Calculated properties

Task: estimate the PBEsol result for ordered CdS0.5Se0.5 (space group Pm) (remark: doubtful: it includes the strain energy of another functional's geometry).
Answer: E_f -0.58 eV/atom

Q: What does PBEsol give for TiNiSi4 (space group R-3m)?
A: The E_f is -0.42 eV/atom.

Q: What does r2SCAN+D3(BJ) give for CaSrSn2O6 (space group Fm-3m) (remark: doubtful: it includes the strain energy of another functional's geometry)?
A: The E_f is -2.48 eV/atom.

Task: estimate the PBE result for Y3ScSi6N8O6 (space group Cm) (remark: doubtful: it includes the strain energy of another functional's geometry).
Answer: E_f -1.98 eV/atom

Task: estimate the SevenNet-l3i5 (machine-learned potential) result for NbMnP (space group Pnma).
Answer: E_f -0.84 eV/atom

Task: estimate the LDA result for Fe9CoPtPd (space group Pm) (remark: doubtful: it includes the strain energy of another functional's geometry).
Answer: E_f 0.07 eV/atom

Q: What does WC give for ordered Hf0.25Zr0.75N (space group Pm-3m)?
A: The E_f is -2.19 eV/atom.

Task: estimate the MACE-MPA-0 (machine-learned potential) result for In3Ag5O4 (space group Cmmm) (remark: doubtful: it relaxed to a cell whose proportions differ from the given one's by over 8%).
Answer: E_f -0.57 eV/atom

Task: estimate the PBEsol result for BaCaHf2O6 (space group Pmm2).
Answer: E_f -3.43 eV/atom

Task: estimate the PBEsol result for GeSc2Te4 (space group I-4m2).
Answer: E_f -0.82 eV/atom

Q: What does PBE give for Fe5Co (space group P-3m1)?
A: The E_f is 0.13 eV/atom.

Q: What does LDA give for ordered In1.5Al0.5O3 (space group R3) (remark: doubtful: it includes the strain energy of another functional's geometry)?
A: The E_f is -2.27 eV/atom.

Task: estimate the PET-OMat-S (machine-learned potential) result for InGa2AlSb4 (space group Cm).
Answer: E_f -0.12 eV/atom

Task: estimate the PW91 result for PbSn4S5 (space group I4/mmm) (remark: doubtful: it includes the strain energy of another functional's geometry).
Answer: E_f -0.49 eV/atom

Q: What does PBE+U give for GdY3V4O16 (space group C222)?
A: The E_f is -3.20 eV/atom.

In the lab, ZnSiO3 (phase not stated) shows a formation enthalpy of -1262 kJ/mol, or -2.616 eV/atom.
Task: estimate the PBEsol result for zinc metasilicate (ZnSiO3) (space group R32).
Answer: E_f -2.18 eV/atom

Experiment gives TiCu (P4/nmm) a formation enthalpy of -22.2 kJ/mol (powder, calorimetry).
Q: What does BLYP give for TiCu (space group P-6m2) (remark: doubtful: it includes the strain energy of another functional's geometry)?
A: The E_f is 0.09 eV/atom.

Q: What does PBE give for LiCrMn3O8 (space group P-1) (remark: doubtful: it includes the strain energy of another functional's geometry)?
A: The E_f is -1.83 eV/atom.

Task: estimate the LDA result for Na6Cl5I (space group Cmmm) (remark: doubtful: it includes the strain energy of another functional's geometry).
Answer: E_f -1.86 eV/atom

Task: estimate the PET-MAD-S 1.6 (machine-learned potential) result for Ge4S4SeTe3 (space group R3m).
Answer: E_f -0.10 eV/atom

Q: What does PBE give for InGaAlAs3 (space group P3m1)?
A: The E_f is -0.32 eV/atom.

Q: What does PBE+U give for Eu3La2Ir3Al2 (space group I213)?
A: The E_f is -0.54 eV/atom.

Q: What does PBE+U give for Sr2Mn2GeO7 (space group P-421m)?
A: The E_f is -2.42 eV/atom.

Q: What does r2SCAN give for SnGe2SiO8 (space group Imm2)?
A: The E_f is -2.06 eV/atom.

Q: What does MACE-MPA-0 (machine-learned potential) give for GeBi2S2Te2 (space group Cm)?
A: The E_f is -0.16 eV/atom.

Task: estimate the r2SCAN result for Ge2Sb2S2Te3 (space group Cm).
Answer: E_f -0.06 eV/atom

Q: What does r2SCAN give for K3TaNb2O9 (space group Amm2)?
A: The E_f is -2.87 eV/atom.

Q: What does PET-OMat-S (machine-learned potential) give for GdB2C2 (space group P4/mbm)?
A: The E_f is -0.51 eV/atom.

Task: estimate the PBEsol result for Be2ZnH6 (space group C222).
Answer: E_f 0.04 eV/atom

Q: What does PBE give for NbTiSi2 (space group Cmmm)?
A: The E_f is -0.43 eV/atom.

Q: What does PET-OMat-S (machine-learned potential) give for ordered Sn0.4Ge0.6Te (space group C2/m)?
A: The E_f is -0.16 eV/atom.

Q: What does r2SCAN give for Pb2NbSnO6 (space group I4/m)?
A: The E_f is -1.87 eV/atom.